Computed values

| formula | space group | case | theory | theoretical VBM–CBM gap [eV] | expt. |
|---|---|---|---|---|---|
| MgAg2SnTe4 | I-4 | +2.4% uniaxial strain along [100], other dimensions held | PBE0 | 1.67 | - |
| pyrite-type ZnO₂ | - | (001)-plane biaxial strain: +2% | RS-DDH | 5.27 | ZnO2 (Pa-3): band gap = 4.6 eV (nanostructure, optical absorption) |
| MgHg₃STe₃ | Amm2, no. 38 | - | WC | 0.00 | - |
| wurtzite GaP | P63mc | -0.75% biaxial strain in the (10-10) plane | HSE06 | 2.10 | GaP (wurtzite, P63mc): band gap = 2.13 eV (nanostructure, 4 K) |
| Al₂SeSBr₂ | P1̄, no. 2 | - | r2SCAN+D3(BJ)-ATM | 3.70 | - |
| Ca2SnO4 | Pbam | -1.5% biaxial strain in the (001) plane | HSE06 | 4.56 | unstrained Ca2SnO4 (Pbam): band gap = 5.05 eV |
| Y₂CuGa | Fm3̄m, no. 225 | - | r2SCAN | 0.00 | - |
| ScHf₄Ti | Amm2, no. 38 | (100)-plane biaxial strain: -2.4% | TM | 0.00 | - |